Compound; Space group; System; Method; Volume per atom [Å³ per atom]; measured
Ta5TiC6; C2/m; -1.5% biaxial strain parallel to (001); PET-MAD-S 1.6 (machine-learned potential); 10.8; -
PtPd2NiSi4; Pm; +1.5% biaxial strain parallel to (001); PBEsol; 14.2; -
ReMoO6; Pmm2; -1.5% [010] uniaxial strain; PBEsol; 13.4; -
C40 chromium disilicide; -; -0.75% biaxial strain parallel to (0001); LDA; 11.1; unstrained CrSi2 (P6422): volume 12.02 Å³/atom (diffraction)